Within r²SCAN, CdPbO3 in R-3c is found to have a formation energy of -0.94 eV/atom.

Within PBEsol, MoN₃Ta₂ in P6̄m2 is found to have a formation energy of -1.05 eV/atom.

Pt2CuAl in P4/mmm was studied in optB88-vdW (remark: doubtful: it includes the strain energy of another functional's geometry), where its formation energy equals -0.67 eV/atom.

Within PET-OMat-S (machine-learned potential), strontium digallide in P6/mmm is found to have a formation energy of -0.50 eV/atom.

HfRuPtSi2 in I-4m2 was studied in r²SCAN (remark: doubtful: it includes the strain energy of another functional's geometry), where its formation energy equals -0.82 eV/atom.

Within PBEsol, LuO₃Y in P3m1 is found to have a formation energy of -3.61 eV/atom.

Pt₅Y in P6/mmm was studied in PBEsol, where its formation energy equals -0.66 eV/atom.

Within PBE, delta-Al3Ni2 in P-3m1 is found to have a formation energy of -0.62 eV/atom. Experiment gives it a formation enthalpy of -282.4 kJ/mol, or -0.5854 eV/atom (hexagonal, 298 K).

Within revTPSS, alpha-calcium fluoride is found to have a formation energy of -3.93 eV/atom. Measurements on it find a formation enthalpy of -1220 kJ/mol (298 K).

Within LDA, Ga3BP4 in P-43m (remark: doubtful: it includes the strain energy of another functional's geometry) is found to have a formation energy of -0.29 eV/atom.

Within optB88-vdW, CaSi2 in I4/mmm is found to have a formation energy of 0.01 eV/atom. Experimentally, CaSi2 (R-3m) has a formation enthalpy of -151 kJ/mol.

CsCl-type CuY was studied in r²SCAN, where its formation energy equals -0.25 eV/atom. Experiment gives it a formation enthalpy of -39 kJ/mol.

Within r²SCAN, gamma-vanadium dihydride is found to have a formation energy of -0.24 eV/atom.

Within SevenNet-0 (machine-learned potential), CuRhTa₂ in I4/mmm is found to have a formation energy of -0.11 eV/atom.

Al₂GaInN₄ in I4̄ was studied in PBEsol, where its formation energy equals -0.88 eV/atom.

Within PBEsol, Ni₃S₂Y₂ in R3̄m is found to have a formation energy of -0.88 eV/atom.

Within PBE, BeZn3S4 in P-43m is found to have a formation energy of -0.86 eV/atom.

hexagonal tantalum diboride was studied in PBEsol, where its formation energy equals -0.70 eV/atom. As measured, it has a formation enthalpy of -50 kcal/mol (298 K).

Within PBEsol, CaGe₂Ni₂ in I4/mmm is found to have a formation energy of -0.59 eV/atom.

Within PBEsol, ordered Zr₀.₂₅Ti₀.₇₅N in Pm3̄m is found to have a formation energy of -1.89 eV/atom.

Ge₂NbRu in I4̄m2 was studied in PET-OMat-S (machine-learned potential), where its formation energy equals -0.09 eV/atom.

Within PET-OMat-S (machine-learned potential), CaNi₂P₂ in I4/mmm is found to have a formation energy of -0.87 eV/atom.

Within r²SCAN, BiCl₆Cs₂Li in Fm3̄m is found to have a formation energy of -1.85 eV/atom.

Within optB88-vdW, Cu₂MoTi in P4mm is found to have a formation energy of 0.09 eV/atom.

PtCuAl4 in I422 was studied in PBEsol, where its formation energy equals -0.46 eV/atom.

Hf2Au in I4/mmm was studied in r²SCAN (remark: doubtful: it includes the strain energy of another functional's geometry), where its formation energy equals -0.46 eV/atom.

Within PBEsol, PtRh in R3̄m is found to have a formation energy of 0.00 eV/atom.

Within PET-MAD-S 1.6 (machine-learned potential), C₂TaZr in I4₁/amd is found to have a formation energy of -0.90 eV/atom.

AsBaLi in P6₃/mmc was studied in PET-OMAD-S (machine-learned potential), where its formation energy equals -0.98 eV/atom.

Within MACE-MPA-0 (machine-learned potential), Heusler TiRu2Al in Fm-3m is found to have a formation energy of -0.78 eV/atom.

Within PBE+D3(BJ), lithium fluoride is found to have a formation energy of -3.04 eV/atom. In experiments on it, the formation enthalpy is -616 kJ/mol, or -3.192 eV/atom (298 K).

GeTiZr in R3m was studied in PBE, where its formation energy equals -0.24 eV/atom.